| compound | space group | system | method | remark | result | experiment |
|---|---|---|---|---|---|---|
| rutile-type SiO₂ | - | - | HSE06 | - | theoretical largest spacing between adjacent energy levels near the Fermi level 7.663 eV; theoretical E_gap (HOMO-LUMO) 7.663 eV | optical gap 8.75 eV (single crystal, 290 K, optical absorption threshold) |
| intermetallic NbRh₄Al₅ (1 1 0) surface | P4/mmm | 4.2 Å thin film | r²SCAN+D3(BJ) | doubtful: it includes the strain energy of another functional's geometry | E_surf 2.39 J/m2 | - |
| ordered Hf₀.₇₅Ti₀.₂₅O₂ | P4̄3m | Hfᵢ⁰ center, vs. pure elements, 24 atoms/cell | LAK | doubtful: it includes the strain energy of another functional's geometry | formation energy 5.24 eV | - |
| palladium platinum germanide PdPtGe | I4̄m2 | (1 0 0) slab, 7.9 Å thin film | LDA | doubtful: it includes the strain energy of another functional's geometry | E_surf 1.68 J/m2 | - |
| Al₇P₂As₅ | I4̄m2 | Be_{Al} center (site 2 of 4), 1-in-14 replacement | r2SCAN | - | unit-cell parameter a 3.949 angstrom; unit-cell parameter c 39.14 angstrom; average of the 4 shortest interatomic distances from the doping site 2.267 angstrom; ΔV_atom/V_atom -1.752 % | - |
| ScAlN2 | Pm | Si substituting for N (site 3 of 6), 1 in 12 | PBEsol | - | substitution energy 7.73 eV | - |
| HfZrCS | R3m | Va_{S}⁰ center, vs. pure elements, 28 atoms/cell | r²SCAN+SOC | doubtful: it includes the strain energy of another functional's geometry | formation energy 4.66 eV | - |
| Sn2Te5 | C2/m | - | r2SCAN | - | CBM effective mass 0.19 m0 | - |
| Zr2TeSe3 | Cm | - | r2SCAN | - | polycrystalline longitudinal sound velocity 3.301 km s⁻¹; v_t (polycrystal) 1.810 km s⁻¹; Debye temperature Θ_D from the average sound velocity 210.3 K | - |
| intermetallic Fe₃Ni₁₃ | P6̄m2 | - | PBEsol | - | near-Fermi-level density of states (DOS, window half-width ≈ 0.4 eV) 1.043 states/eV per atom; spin polarization ratio near the Fermi energy -56.96 %; highest spin moment of any atom 2.829 Bohr magnetons | - |
| Cs2CdNiF6 | Fm-3m | Zn substituting for Cd, 1 in 4 | HSE06 | not the ground state | theoretical largest spacing between adjacent energy levels near the Fermi level 5.545 eV; theoretical E_gap (HOMO-LUMO) 5.545 eV; net spin magnetisation per cell 8 Bohr magnetons; highest spin moment of any atom 1.813 Bohr magnetons | - |
| intermetallic CaGaAl₂ | Pnma | - | r2SCAN | - | unit-cell parameter a 7.444 angstrom; unit-cell edge length b 4.135 angstrom; unit-cell parameter c 11.32 angstrom; D_calc 3.123 g/cm³; average distance from each atom to its closest neighbor 2.680 angstrom; minimum nearest-neighbour distance 2.509 angstrom | - |